{"formula": "Rh3Zn5", "sg": "Cmmm", "xc": "r2SCAN meta-GGA", "volume per atom [Å³ per atom]": 13}
{"formula": "Na7Sr8Mn8CuH48", "sg": "Imm2", "xc": "r2SCAN meta-GGA", "density [g/cm^3]": 2.89, "energy above the convex hull of competing phases [meV per atom]": 17, "cohesive energy per atom [eV atom⁻¹]": 2.60}
{"formula": "Cr5S8", "sg": "C2/m", "xc": "r2SCAN meta-GGA", "remark": "the magnetic order is undecided", "net magnetic moment μ [μ_B/atom]": 0.6}
{"formula": "BaSm2O4", "sg": "Pnma", "xc": "r2SCAN meta-GGA", "volume per atom [Å³ per atom]": 17}
{"formula": "Sc2Zr3N4", "sg": "P-3m1", "case": "dilute Rh solute", "xc": "r2SCAN meta-GGA", "dissolution energy of rhodium [eV]": 1.08, "solution enthalpy ΔH_sol of Rh at the solid solubility limit [eV]": 2.75, "ΔV_rel(Rh) [Å3]": -7.2}
{"formula": "SbSe2", "sg": "C2/m", "xc": "r2SCAN+D4", "modulus of rigidity [GPa]": 13, "E [GPa]": 33}
{"formula": "LaCoSb2", "sg": "P4/nmm", "xc": "r2SCAN+rVV10", "remark": "another defect is cheaper", "lowest formation energy of an AB + BA antisite defect pair [eV]": 2.74}
{"formula": "Ba2CdTe3", "sg": "Pnma", "case": "K_Ba", "xc": "r2SCAN+rVV10, against HSE06's band edges", "deepest defect energy level (above the VBM or below the CBM, whichever is closer) [eV]": 0.21, "acceptor ionization energy ΔEA from the valence band edge [eV]": 0.21, "classical capture barrier height in the configuration coordinate diagram [eV]": 1.62, "acceptor-related photoluminescence band maximum ħω_max [eV]": 1.57}
{"formula": "quartz-type GaPO4", "measured": "volume 12.74 Å³/atom (293 K, diffraction)", "xc": "r2SCAN meta-GGA", "volume per atom [Å³ per atom]": 13}
{"formula": "Fe5Pd7", "sg": "C2/m", "xc": "r2SCAN meta-GGA", "largest site-resolved magnetic moment [μB]": 3.43, "volume magnetization μ0M [T]": 1.24, "Fermi-level spin polarization magnitude [%]": 61, "E(lowest non-FM order) − E(FM) [meV per magnetic atom]": 31}
{"formula": "Zn15NiV16O48", "sg": "P1", "xc": "r2SCAN+U", "compression modulus [GPa]": 147}
{"formula": "Tc2FeCo", "sg": "F-43m", "xc": "the study of a magnetic slab (r2SCAN)", "excess magnetic moment of the highest-moment element at the surface relative to the bulk [μB]": 0.01}
{"formula": "In7AlSb24S48", "sg": "Cm", "xc": "HSE06+D3", "formation energy [eV atom⁻¹]": -0.3}
{"formula": "NaSr8Cu15O16", "sg": "C2/m", "xc": "HSE06 hybrid DFT", "net magnetic moment μ [μ_B/atom]": 0.0}
{"formula": "CsCuZrS3", "sg": "Cmcm", "measured": "band gap 1.42 eV (diffuse reflectance)", "xc": "DD-r2SCANH with spin-orbit coupling", "calculated electronic band gap [eV]": 1.7}
{"formula": "AlTi3N2(10-10) slab", "sg": "P63/mmc", "xc": "BEEF-vdW, on RPBE's structures", "E_ads(O) from BEEF-vdW [eV]": -2.66}